Calculated properties

CsTaTe₃ (P6₃/mmc, no. 194) | DFT (PBEsol) | lattice parameter a 7.944 Å | unit-cell parameter c 6.251 Å | volumetric mass density 6.772 g cm⁻³ | avg. NN distance rNN 2.997 Å | minimum interatomic distance 2.777 Å
spinel CdGa2O4 (Fd-3m) | DFT (PBE) | lattice parameter a 8.753 Å; vs measured: a = 8.59 Å (powder, diffraction)
In₂Ga₃AlN₆ (P3m1, no. 156), germanium-on-nitrogen substitution (Ge_N) (site 5 of 6), doped with 16.7% germanium | DFT (PBEsol) | lattice parameter a 3.335 Å | unit-cell parameter c 17.60 Å | mean dopant–neighbour distance over the 4 closest atoms 2.467 Å | ΔV_atom/V_atom 12.60 %
Si₂GeSn (P3m1, no. 156) | DFT (PBEsol) | lattice parameter a 4.061 Å | unit-cell parameter c 6.723 Å | volumetric mass density 4.280 g cm⁻³ | avg. NN distance rNN 2.429 Å | shortest distance between non-H atoms 2.359 Å